Simulation summary

Q: What does r2SCAN give for ScPt6Ag (space group P4/mmm) (-0.8% biaxial strain in the (001) plane)?
A: The V/N is 15.6 Å³ per atom.

Q: What does r2SCAN give for Sn$_2$Pt$_3$NiLa$_4$ (space group Cm) (+2% biaxial (010) strain at constant perpendicular cell length)?
A: The mean distance to the closest neighbouring atom is 2.865 Å, the minimum first-shell coordination distance d$_{min}$ of Sn is 2.734 Å and the largest Sn–ligand distance in the first coordination shell is 3.022 Å.

Q: What does PBEsol give for La4SnTeSe2 (space group I4/mmm)?
A: The lattice parameter a is 6.241 Å, the c-axis lattice parameter is 12.53 Å, the density ρ is 6.534 g/cm³ and the mean distance to the closest neighbouring atom is 3.118 Å.

Q: What does PBEsol give for Tl$_4$C$_2$Te$_5$Se (space group C2)?
A: The calculated E$_g$ is 0.26 eV.

Q: What does PBEsol give for Zn$_2$Mg$_2$S$_3$Se (space group R3m)?
A: The onset of the high-absorption region (α ≥ 10/μm) is 3.552 eV, the 589 nm reflectivity is 19.95 %, the optical constant n at 589 nm is 2.611, the extinction coefficient at 589 nm is 0.077, the optical constant n at 193 nm is 2.382 and the extinction coefficient at 193 nm is 1.754.

Q: What does LDA give for Al$_4$GaCo$_5$ (space group P4/mmm)?
A: The near-Fermi-level density of states (DOS, window half-width ≈ 0.2 eV) is 0.511 states/eV per atom.

Q: What does TPSSh give for wurtzite ZnO (space group P63mc) (+0.75% shear strain between [11-20] and [1-100])?
A: The calculated direct gap E$_g$,dir is 1.711 eV.
Measurements on unstrained ZnO (P63mc) find a band gap of 3.35 eV (300 K).

Q: What does LDA give for Al$_2$V (space group I4/mmm) (remark: not the ground state)?
A: The near-Fermi-level density of states (DOS, window half-width ≈ 0.2 eV) is 1.192 states/eV per atom, the avg. Fermi velocity v$_F$ is 2.391 10⁵ m/s and the largest local magnetic moment (spin contribution) is 0.001 μB.

Q: What does PBEsol+SOC give for VTi2Pt2S10 (space group P-3m1)?
A: The total magnetic moment per atom is 0.07 μ_B/atom.

Q: What does HSE06 give for Mg2GeO4 (space group Fd-3m)?
A: The V/N is 10.0 Å³ per atom.
In the lab, it shows a volume of 10.01 Å³/atom (diffraction).

Q: What does PET-OMat-S (machine-learned potential) give for nickel oxide (space group I4/m) (remark: doubtful: it relaxed to a cell whose proportions differ from the given one's by over 8%)?
A: The V/N is 12.5 Å³ per atom.
In experiments on NiO (Fm-3m), the volume is 9.11 Å³/atom (diffraction).

Task: estimate the r2SCAN result for Cd3STe2 (space group Imm2).
Answer: largest Cd–ligand distance in the first coordination shell 2.843 Å

Q: What does PBEsol give for rock-salt NaCl (space group Fm-3m)?
A: The direction-averaged hole mass m$_h$ (harmonic mean) is 1.253 m₀.

Q: What does r²SCAN+D3(BJ) give for MoCu$_2$Cl$_6$ (space group R-3) (+1.5% (0001) biaxial strain)?
A: The V/N is 22.0 Å³ per atom.

Task: estimate the WC result for strontium lanthanum gallate (space group I4mm) (in the unit cell of SrLaAlO$_4$).
Answer: electron effective mass 0.64 m₀

Q: What does r2SCAN give for cadmium hafnate (space group R32) (ordered R3 structure with 12% unlike-atom pairs)?
A: The E$_f$ is -2.66 eV per atom.